| formula | space group | case | method | result | experimental value |
|---|---|---|---|---|---|
| Sr2GaTaO6 | Fm-3m | +3% biaxial strain in the (110) plane, other dimensions held | PBEsol | low-frequency dielectric constant 70.5 | unstrained Sr(Ga0.5Ta0.5)O3 (alloy, cubic perovskite, Pm-3m): static permittivity 27 (ceramic, at 1 MHz) |
| Cs4MnAs2Cl12 | R-3m | - | PBEsol | magnetization M 0.26 μB per atom | - |
| ordered InGa0.5Al0.5S3 | R3 | - | PBE+D3(BJ) | theoretical band gap 0.92 eV | - |
| RuCoNiSi6 | Imm2 | - | PBE | volume 13.7 A^3/atom | - |
| Al3B5N8 | P3m1 | - | r²SCAN+D3(BJ) | density of states within about 0.4 eV of the Fermi energy 0.155 states/eV per atom | - |
| Sr2H3I | P-3m1 | - | GW (G0W0@PBE) | theoretical band gap 3.68 eV | - |
| W2SeTe3 | P21/m | - | r²SCAN+D3(BJ) | crystallographic density Dx 9.204 g/cc; mean nearest-neighbor separation 2.678 Å; cell parameter a 6.250 Å; lattice constant b 3.436 Å; c-axis lattice parameter 14.04 Å; β (conventional cell) 96.86 deg | - |
| MgCd2SeTe2 | P3m1 | -2.4% uniaxial strain along [1-100], other dimensions held | HSE06@PBE | theoretical band gap 1.58 eV | - |
| YSc3InN5 | Cm | - | PBE | theoretical smallest direct gap 1.283 eV | - |
| La3ReO8 | Cmcm | - | MACE-MPA-0+D3(BJ) (machine-learned potential) | volume 14.1 A^3/atom | La3ReO8 (P21/m): volume 13.90 Å³/atom (diffraction) |
| AgAl3 | C2/m | (001) plane strained biaxially by +1.6% | PBEsol | cell parameter a 18.81 Å; lattice constant b 2.969 Å; c-axis lattice parameter 4.780 Å; crystallographic density Dx 4.734 g/cc; mean nearest-neighbor separation 2.754 Å; shortest Al nearest-neighbour distance 2.738 Å | - |
| bismuth selenochloride | Pnma | - | PW91 | theoretical smallest direct gap 1.726 eV | - |